DFT results

When the (110) surface of Cs2RbI3 (I4/mmm) (7.5 Å film) is calculated with HSE06@PBE, the theoretical bandgap is 4.86 eV.
When alpha-GeSe is calculated with HSE06@PBE, the theoretical bandgap is 1.15 eV. In experiments on it, the band gap is 1.2 eV (optical).
We ran PBE+rVV10L on a sheet of BiSbTe3 (R3m) (1 layer) and found that its ionization potential is 5.18 eV.
We ran SevenNet-0 (machine-learned potential) on a neutral Mg vacancy in MgZnO2 (I41/amd) (32-atom cell, from the pure elements) and found that its energy of formation is 6.91 eV.
When hawleyite (CdS) is calculated with vdW-DF-cx (remark: doubtful: it includes the strain energy of another functional's geometry), the formation energy per atom is -0.67 eV atom⁻¹. When it is measured, the formation enthalpy is -148 kJ/mol (give or take 0.022, at 298 K, by oxide melt solution calorimetry).
We ran r2SCAN meta-GGA on a (0001) film of HfSn2 (about 13 Å thick, with Pb for the outermost Sn) and found that its vacuum work function is 3.97 eV.
When the (010) facet of orthorhombic ordered Sn0.5Si0.5O2 (Cmmm) (13.0 Å film) is calculated with DFT (PBEsol), the CBM depth below vacuum is 5.98 eV.
We ran DFT (PBE) on trigonal TaWMo (P3m1) and found that its volume per atom is 16.6 Å3/atom.